Computed values

Crystal & Symmetry & System & Functional & Remark & Result & measured \\
\hline
RbK2ScCl6 & R-3, rhombohedral & uniaxial strain ε = +1.5% along [11-20] & GGA-PBEsol & - & lowest Γ-point phonon frequency excluding acoustic modes (imaginary reported as negative) 56.63 cm⁻¹; ⟨ε_∞⟩ 2.601; n_avg (long-wavelength limit, mean over directions) 1.613 & - \\
Hf2TiGeC4 & P3m1 & on the lattice of Hf2TiSiC4 & SCAN+rVV10 & - & calculated band gap 1.08 eV & - \\
TaCuSi2 & P4/nmm, tetragonal & - & PET-OMat-S (machine-learned potential) & - & lowest Γ-point phonon frequency excluding acoustic modes (imaginary reported as negative) 97.92 cm⁻¹ & - \\
RaTe3 & P-42_1m, tetragonal & - & PBEsol+SOC & doubtful & electron band mass 0.22 m₀ & - \\
MgY2HfO6 & R3, rhombohedral & - & r²SCAN+rVV10 & - & volume 12.6 Å³/atom & - \\
ZrSc3Mo6Cr2 & R3m, rhombohedral & - & BEEF-vdW & - & electronic DOS in a window of about ±0.4 eV centered on the Fermi energy 1.053 states/eV per atom & - \\
La3AgAl3Ge2 & P-62m, hexagonal & - & GGA-PBEsol & - & electronic DOS in a window of about ±0.2 eV centered on the Fermi energy 0.483 states/eV per atom; VRH shear modulus G 36.11 GPa; VRH-averaged elastic modulus E 93.36 GPa; C11 97.44 GPa; C12 61.83 GPa; C13 54.68 GPa & - \\
chalcopyrite ZnGeP2 & I-42d & - & LDA & without LO-TO splitting & highest phonon wavenumber at q = 0 (without LO–TO splitting) 393 cm⁻¹ & highest zone-centre phonon = 399 cm⁻¹ (optical phonon spectroscopy) \\